DFT results

Crystal; Space group; Case; experiment; Functional; Remark; Calculated smallest direct gap [eV]
MgZnTe2; R3m; +1.5% biaxial strain in the (0001) plane; -; HSE06 hybrid DFT; -; 2.103
MgHg3SSe2Te; Cm; +1.2% biaxial strain in the (100) plane; -; PBEsol0; -; 1.199
monoclinic La2Se3; P2_1/m, monoclinic; -; La2Se3 (I-43d): band gap 2.3 eV; HSE06 hybrid DFT; -; 2.233
rhombohedral IrAuSe2; R-3m, rhombohedral; -; -; DFT (PBEsol); -; 1.055
monoclinic InNaRb2I4; P2/m, monoclinic; -; -; DFT (PBEsol); -; 2.700
rhombohedral Cd6MgSeTe6; R3m, rhombohedral; -; -; r2SCAN meta-GGA; -; 1.235
Sb2Se2Te; R3m; +1% uniaxial strain along [0001], other dimensions held; -; HSE06+D3(BJ); -; 0.486
monoclinic ordered Cd0.5Hg0.5Se; Cm, monoclinic; (001) plane strained biaxially by +1.5%; -; HSE06 hybrid DFT; -; 0.593
hexagonal GeSb4Te7; -; [11-20] axis strained by +1.5%, remaining dimensions unchanged; -; B1WC; -; 0.745
triclinic ScLu3S8; P1, triclinic; -; -; DSH; -; 3.312
rhombohedral Al5As2Bi3; R3m, rhombohedral; cell parameters taken from Al5As2Sb3; -; HSE06 hybrid DFT; -; 0.566
orthorhombic InPO4; Cmmm, orthorhombic; +3.6% [010]/[100] shear strain; -; PBEsol+D3(BJ); -; 1.117
zincblende InSb; -; -; band gap 0.18 eV (cubic, 300 K); HSE06 hybrid DFT; doubtful: the gap is so narrow that the bands may be crossed or inverted; 0.106
cubic GaP; Pa-3, cubic; -; GaP (F-43m): smallest direct gap 2.78 eV (298 K, at zone centre); DFT (PBEsol); -; 0.209
beta-Ge3N4; P63/m; -; -; MN12-SX; -; 3.241
rhombohedral ordered ZnS0.2Se0.8; R3m, rhombohedral; -; ZnS0.2Se0.8 (P63mc): band gap 2.84 eV (nanostructure, UV-vis absorption edge); r2SCAN+D3(BJ)-ATM+SOC; -; 1.823